Calculated properties

| Crystal | Space group | Theory | K_0 [GPa] | expt. |
|---|---|---|---|---|
| RhHg₃Mg₈S₁₂ | P1, No. 1 | r²SCAN | 60 | - |
| Al₂GdSi₂ | P3̄m1, No. 164 | r²SCAN | 81 | - |
| Nb₂Mn₂Zn₂O₉ | P3̄c1, No. 165 | r²SCAN | 151 | - |
| ordered Cd₀.₂₅Zn₀.₇₅Te | P4̄m2, No. 115 | r²SCAN+rVV10 | 50 | - |
| Pd₅Fe₂ | I4/mmm, No. 139 | r²SCAN | 179 | - |
| Al₈Mn₄U | I4/mmm, No. 139 | r²SCAN | 101 | - |
| Sc3As2S | Immm | r²SCAN | 95 | - |
| La2Pt4ZnSi3 | P-4m2 | r²SCAN | 147 | - |
| YRhIn | P-62m | r²SCAN | 106 | - |
| Ag₂Te₂Se | R3̄m, No. 166 | r²SCAN+rVV10 | 60 | - |
| Ga₂Mg₂Se₄S | P3̄m1, No. 164 | r²SCAN+rVV10 | 41 | - |
| TiBe15Si16As32 | I-4 | r²SCAN | 82 | - |
| Nb₃P | P4₂/n, No. 86 | r²SCAN | 204 | - |
| PdTa₂Se₄S₂ | C2/m, No. 12 | r²SCAN+rVV10 | 44 | - |
| Hf₂ScB₆ | P6/mmm, No. 191 | r²SCAN | 237 | - |
| NiPdAl2 | P4/mmm | r²SCAN | 174 | - |
| germanium monoselenide | Cmcm, No. 63 | r²SCAN+rVV10 | 29 | GeSe (Pnma): bulk modulus 37.9 GPa |
| strontium pyrotantalate | Cmc2₁, No. 36 | r²SCAN | 125 | - |
| Tm6Fe2Tl | Immm | r²SCAN | 59 | - |
| ordered Sc₀.₁₂₅Al₀.₈₇₅N | Cm, No. 8 | r²SCAN+rVV10 | 201 | - |
| MnZr₃P₈O₂₈ | P1, No. 1 | r²SCAN | 41 | - |
| SnPtDy₂ | P2₁/m, No. 11 | r²SCAN+rVV10 | 87 | - |
| MgPdIn3 | C2/m | r²SCAN+rVV10 | 62 | - |
| Cu₄Li₃ | R3, No. 146 | r²SCAN | 67 | - |
| Mn2NbS6 | R-3 | r²SCAN+rVV10 | 40 | - |
| YMoC2 | Pnma | r²SCAN+rVV10 | 209 | - |
| ZrFe4Al | F-43m | r²SCAN | 132 | - |
| Nd2CoSb4 | P-4m2 | r²SCAN+rVV10 | 70 | - |
| Hf2HgN | Cmcm | r²SCAN | 160 | - |
| SnTi₃O₈ | Cmmm, No. 65 | r²SCAN | 228 | - |
| La2Zn7Ga | P4mm | r²SCAN | 77 | - |
| Tl-2234 | I4/mmm, No. 139 | r²SCAN+rVV10 | 113 | - |